[hybrid DFT (HSE06)] ScAs (scandium monoarsenide) (P63/mmc, no. 194), lattice fixed to that of ScSb: calculated band gap = 0.0 eV; vs experiment: unstrained ScAs (Fm-3m): band gap 0 eV (metallic, no gap)
[DD-RSH-CAM] C6H4BrNO (P21, no. 4): calculated band gap = 4.1 eV
[hybrid DFT (HSE06)] Zn6La2Ca (P6/mmm, no. 191), uniaxially strained by +1.5% along [0001]: calculated band gap = 0.0 eV
[PBEsol+D3(BJ)] AsF3 (arsenic(III) fluoride) (Ama2, no. 40): calculated band gap = 5.4 eV